r2SCAN+rVV10 predicts that 36H-SiC (#156) has a volume per atom of 10.3 Å³ per atom. When it is measured, the volume is 10.33 Å³/atom (diffraction).